compound	symmetry	system	observed	method	remark	result
CdSe	R3m	-	CdSe (P63mc): volume = 28.05 Å³/atom (diffraction)	r2SCAN	-	V/N 28.9 A^3/atom
Sr4CdHgAs4	Cm	-1% biaxial strain in the (001) plane	-	r2SCAN	without LO-TO splitting	top zone-centre optical mode 185 cm⁻¹
Al3BN4	P-43m	+0.5% (110) biaxial strain	-	r²SCAN+D4	without LO-TO splitting	top zone-centre optical mode 787 cm⁻¹
Co4Ge3Li3Ni2	Imm2	-	-	PET-OMat-S (machine-learned potential)	-	G_VRH 79.47 GPa; Young's modulus (Voigt–Reuss–Hill average) 201.7 GPa; highest phonon frequency at q = 0 for the cell used in the calculation 482.0 cm⁻¹; alloy formation enthalpy from the Fm-3m parent compounds LiCo2Ge and LiNi2Ge -12.46 meV atom⁻¹; Poisson's ratio (Voigt–Reuss–Hill average) 0.269; polycrystalline longitudinal elastic wave velocity vl 5.838 km/s